Simulation summary

formula  space group  system  functional  result  experiment
rock-salt aluminum phosphide  -  -  MACE-MPA-0 (machine-learned potential)  volume 16.2 Å³/atom  -
NiCo$_{2}$FeB$_{4}$  Pm  +1% uniaxial strain along [010]  DFT (PBEsol)  lattice constant a 3.893 Å; lattice constant b 3.078 Å; lattice constant c 5.082 Å; density 7.517 g/cm³; mean distance to the nearest neighbour 1.950 Å; shortest distance from Co to its first shell of neighbours 2.028 Å  -
Mo$_{2}$WSi$_{6}$  C222  -0.75% biaxial strain in the (010) plane  DFT (PBEsol)  energy relative to the unstrained cell 2.574 meV/atom; mean in-plane stress, positive in tension -4.060 GPa  -
BaSrTi2O6  P4/mmm  -1.5% uniaxial strain along [001]  DFT (PBEsol)  theoretical smallest direct gap 1.993 eV  BaSrTi2O6 (alloy, Pm-3m): smallest direct gap = 3.96 eV (film, optical transmittance)
Ga5P2As3  Cm  -  DFT (PBEsol)  mean electron effective mass 0.06 m_e  -
rock-salt InAs  Fm-3m  -  DFT (PBE)  volume 24.0 Å³/atom  InAs (F-43m): volume = 27.79 Å³/atom (diffraction)
Ba2TiSnO6  P4/mmm  -3% biaxial strain in the (110) plane, other dimensions held  DFT-LDA  mean in-plane stress, positive in tension -15.38 GPa  -
Si$_{2}$CGe  Pm  -2.25% biaxial strain in the (001) plane  PET-MAD-S 1.6 (machine-learned potential)  volume 14.3 Å³/atom  -
Sn$_{2}$CdAg$_{5}$  Pmm2  -  DFT (PBEsol)  volume 18.8 Å³/atom  -
SnSb$_{2}$Te$_{4}$  -  free-standing 2D crystal  HSE06@PBE  theoretical smallest direct gap 0.944 eV  -
Pt2Te3  R-3m  -  PBE+D3(BJ)  lattice constant a 4.018 Å; lattice constant c 49.94 Å; density 11.03 g/cm³; mean distance to the nearest neighbour 2.663 Å; shortest distance from Pt to its first shell of neighbours 2.618 Å; longest distance from Pt to its first shell of neighbours 2.730 Å  a = 4.003, c = 50.89 Å (diffraction)
ZrTi2NiSi4  Pm  +1.5% shear strain between [100] and [010]  DFT (PBEsol)  density of states within about 0.2 eV of the Fermi level 0.575 states/eV per atom  -